compound & symmetry & case & theory & remark & result & observed \\
\hline
MoCuPt & I4mm & - & PET-OMAD-S (machine-learned potential) & - & formation energy -0.10 eV per atom & - \\
Sr₂SeTe & R3̄m & - & AFQMC & - & cohesive energy 4.253 eV/atom & - \\
B2PSb & R3m & +4.5% biaxial strain in the (11-20) plane, other dimensions held & HSE & - & calculated band gap 0.72 eV & - \\
Sc₃N₂ & R3̄m & - & HISS & - & density of states within about 0.2 eV of the Fermi level 0.494 states/eV per atom & - \\
GaBP₂ & P3m1 & - & WC & - & mean electron effective mass 0.31 electron masses & - \\
Ge₃Te & P4/mmm & - & MACE-MPA-0 (machine-learned potential) & - & elastic constant C44 14.38 GPa; Poisson's ratio (Hill average) 0.275; longitudinal speed of sound in a polycrystal 3.903 km/s; transverse speed of sound in a polycrystal 2.176 km/s; elastic Debye temperature 251.8 K & - \\
TaMoZn₄ & F4̄3m & in the ZrMoZn₄ lattice & HSE12 & - & density of states within about 0.2 eV of the Fermi level 0.255 states/eV per atom & - \\
TiNb₃Al₄ & Pm & - & HSE & - & density of states within about 0.4 eV of the Fermi level 0.443 states/eV per atom; energy of mixing from TiAl and NbAl in the Pnma structure -4.464 meV/atom & - \\
CsIrS₂ & R3m & - & TASK & - & calculated band gap 1.93 eV & - \\
HgAu5Cu2 & I4/mmm & - & MACE-MPA-0 (machine-learned potential) & - & formation energy 0.03 eV per atom & - \\
LaIr & R3̄m & in the LaCo lattice & HSE & without LO-TO splitting & highest zone-center phonon frequency 160 cm⁻¹ & - \\
Mg₃N₂ & P6₃/mmc & +3% biaxial (0001) strain at constant perpendicular cell length & r²SCAN & - & energy relative to the unstrained cell 20.40 meV/atom; mean in-plane stress, positive in tension 8.291 GPa & - \\
rocksalt ZnO & Fm3̄m & uniaxial [001] strain of +1.5%, laterally clamped & GGA-PBEsol & - & calculated band gap 0.70 eV & unstrained ZnO (P63mc): band gap = 3.44 eV (0 K, direct) \\
Ag₃PS₂Te₂ & C2 & - & r²SCAN & - & volume 24.9 Å³ per atom & - \\
CsKH₂I₄ & I422 & at 1 GPa & LDA & - & lowest optical phonon at the zone centre (negative if imaginary) 12.74 cm⁻¹ & - \\
AuS₂Br & C222₁ & - & r²SCAN+D4 & - & lowest optical phonon at the zone centre (negative if imaginary) 34.36 cm⁻¹ & - \\
NiSnO₃ & R3̄ & [112̄0] axis strained uniaxially by -2.25% & GGA-PBEsol & - & lowest optical phonon at the zone centre (negative if imaginary) 139.0 cm⁻¹ & - \\
Ga2AlBP4 & I-42m & - & r²SCAN & without LO-TO splitting & highest zone-center phonon frequency 638 cm⁻¹ & - \\
Ni₆Cu₂C & Fm3̄m & - & HSE & - & calculated band gap 0.00 eV & - \\
ZrPt₂S₂Se₄ & Cm & - & optB88-vdW & doubtful & hole mass (harmonic mean over directions) 0.848 m_e & - \\
4H-Ag & - & [112̄0] axis strained uniaxially by -2.4% & GFN1-xTB (tight binding) & - & lowest optical phonon at the zone centre (negative if imaginary) 42.81 cm⁻¹ & - \\
Cs2Sn2O3 & R-3m & - & GGA-PBEsol & - & bulk modulus 25 GPa & - \\
Ge₂Si₃C₂ & R3m & at 2 GPa & GFN1-xTB (tight binding) & - & density of states within about 0.4 eV of the Fermi level 0.138 states/eV per atom & - \\
MnRh₂Al₃ & P4/mmm & - & LDA & - & net magnetic moment 0.26 μB per atom & - \\
Li2ZnSiS2Se2 & C2 & - & GGA-PBEsol & - & lowest optical phonon at the zone centre (negative if imaginary) 81.57 cm⁻¹; mean electronic relative permittivity 5.355; long-wavelength refractive index (mean over directions) 2.314 & - \\
WPt₂ & I4/mmm & - & GAM & - & formation energy -0.04 eV per atom & - \\
Sc₆O & P3̄1m & - & HSE & - & density of states within about 0.2 eV of the Fermi level 1.073 states/eV per atom & - \\
L12 CrPt₃ & - & (001)-plane biaxial strain: +0.75% & PET-OMat-S (machine-learned potential) & - & volume 15.0 Å³ per atom & unstrained CrPt3 (Pm-3m): volume = 14.52 Å³/atom (diffraction) \\
RbKSc₂S₄ & P6̄m2 & - & PET-OMAD-S (machine-learned potential) & - & bulk modulus 51 GPa & - \\
IrRhZnGa & F-43m & - & GGA-PBEsol & - & elastic constant C44 116.8 GPa; Drude plasma energy (mean over directions) 6.352 eV; resistivity times mean free path, ρλ (mean over directions) 11.36 10⁻¹⁶ Ω m²; Poisson's ratio (Hill average) 0.309; longitudinal speed of sound in a polycrystal 5.210 km/s; transverse speed of sound in a polycrystal 2.740 km/s & - \\
TiGeO4 & I-4m2 & - & r²SCAN+D3(BJ)-ATM & - & formation energy -2.54 eV per atom & - \\
ZrRuCu₂ & P4/mmm & - & r²SCAN+SOC & - & density of states within about 0.2 eV of the Fermi level 0.199 states/eV per atom; mean Fermi velocity 4.459 10⁵ m/s & - \\